DFT results

- Co3Pt2 [C2/m]: r2SCAN+rVV10 density of states within about 0.2 eV of the Fermi level 0.708 states/eV per atom, spin polarisation near the Fermi level -59.57 %, largest spin moment on one atom 2.038 μB
- Sc2YN3 [P-3m1, #164], +0.5% biaxial strain parallel to (0001): DFT-LDA density of states within about 0.2 eV of the Fermi level 0.030 states/eV per atom
- NiZnO2 [Cm, #8]: DFT (PBE) density of states within about 0.4 eV of the Fermi level 0.506 states/eV per atom, largest spin moment on one atom 1.292 μB
- ZrTiSe4 [P-4m2, #115]: PET-MAD-S 1.6 (machine-learned potential) volume 23.2 Å³ per atom [measured: ZrTiSe4 (P2/m): volume = 23.13 Å³/atom (diffraction)]
- Ge2Sn [I-4m2, #119]: rVV10 density of states within about 0.2 eV of the Fermi level 0.108 states/eV per atom
- thiospinel tricobalt tetrasulfide, +1.5% biaxial strain parallel to (001): MACE-MPA-0 (machine-learned potential) volume 14.5 Å³ per atom [measured: unstrained Co3S4 (Fd-3m): volume = 14.91 Å³/atom (diffraction)]
- c-boron phosphide: SCAN calculated smallest direct gap 3.793 eV [measured: BP (F-43m): smallest direct gap = 4.25 eV (film, photo- and electroreflectance)]
- Hf2GeSiO8 [I-4m2, #119]: PET-OMat-S (machine-learned potential) elastic constant C44 93.39 GPa, Poisson's ratio (Hill average) 0.303, longitudinal speed of sound in a polycrystal 6.877 km/s, transverse speed of sound in a polycrystal 3.657 km/s, elastic Debye temperature 540.4 K
- B3P2As [I-4m2, #119], +1% [100] uniaxial strain, lateral dimensions fixed: r2SCAN meta-GGA mean distance to the nearest neighbour 1.991 Å, shortest distance from As to its first shell of neighbours 2.046 Å, longest distance from As to its first shell of neighbours 2.054 Å
- Ta3W2Al5 [P4/mmm, #123]: revTPSS (remark: doubtful: it includes the strain energy of another functional's geometry) formation energy -0.07 eV per atom
- ScTaP2 [P63/mmc, #194]: PET-MAD-S 1.6 (machine-learned potential) elastic constant C44 101.5 GPa
- WTeO6 [P4/mmm, #123]: WC (remark: doubtful: it includes the strain energy of another functional's geometry) formation energy -1.38 eV per atom
- SnCdSSe [Pm, #6], -3% biaxial strain parallel to (001): rev-vdW-DF2 longest distance from S to its first shell of neighbours 3.119 Å, strain normal to the (001) plane 1.420 %
- TaZr2C3 [P-6m2, #187]: r2SCAN meta-GGA density of states within about 0.4 eV of the Fermi level 0.235 states/eV per atom
- Ta2NbN3 [P-62m, #189], under an applied pressure of 2 GPa: DFT (PBEsol) volume 11.1 Å³ per atom
- lithium bismuthate [R-3c, #167]: SevenNet-l3i5 (machine-learned potential) volume 12.6 Å³ per atom
- AgFeC2O6 [R-3, #148], uniaxially strained by -2% along [0001]: PBE0 (remark: not the ground state) largest spin moment on one atom 4.121 μB
- rocksalt lithium chloride [Fm-3m, #225]: r2SCAN meta-GGA volume 16.5 Å³ per atom [measured: volume = 17.00 Å³/atom (diffraction)]
- GeSiCSn [Pmm2, #25]: PET-MAD-S 1.6 (machine-learned potential) (remark: doubtful: it relaxed to a cell whose proportions differ from the given one's by over 8%) volume 18.1 Å³ per atom
- Ag2H2PCl [Pm, #6], -0.5% biaxial strain parallel to (100): PBE+D3(BJ) longest distance from Cl to its first shell of neighbours 1.409 Å
- TiMo2N3 [P-6m2]: BLYP (remark: doubtful: it includes the strain energy of another functional's geometry) energy relative to the P-3m1 order 13.34 meV/atom
- Hf2NbTi5Si8 [Pmm2], +2.4% biaxial strain in the (010) plane: r2SCAN meta-GGA calculated band gap 0.00 eV
- RbLiTi4O8 [F-43m, #216]: DFT (PBE) net magnetic moment 0.05 μB per atom
- HfNF [F-43m, #216]: AM05 mean electron effective mass 1.07 electron masses
- Ga2InN3 [P-3m1, #164]: DFT (PBEsol) calculated band gap 0.41 eV
- HfCo6Ge6 [P6/mmm]: r2SCAN meta-GGA density of states within about 0.4 eV of the Fermi level 0.598 states/eV per atom
- Al2PAs [R3m, #160], +3% [0001] uniaxial strain, lateral dimensions fixed: r2SCAN+D4 hole mass (harmonic mean over directions) 0.302 m_e, energy relative to the unstrained cell 9.865 meV/atom, uniaxial stress, positive in tension 4.848 GPa
- wurtzite GaP [P63mc], -0.8% uniaxial strain along [0001]: DFT (PBEsol) energy relative to the unstrained cell 0.784 meV/atom, uniaxial stress, positive in tension -1.431 GPa
- CdZn3S2Se2 [P3m1, #156]: DFT (PBE) (remark: doubtful) static dielectric constant 10.7
- Cu2Ga3Al3 [P-4m2, #115]: PET-MAD-S 1.6 (machine-learned potential) elastic constant C44 10.56 GPa, Poisson's ratio (Hill average) 0.394, longitudinal speed of sound in a polycrystal 4.438 km/s, transverse speed of sound in a polycrystal 1.854 km/s, elastic Debye temperature 254.5 K
- TiInO3 [R3c, #161]: SevenNet-l3i5 (machine-learned potential) bulk modulus 68 GPa
- SbB5N6 [Cm]: LAK mean electron effective mass 0.94 electron masses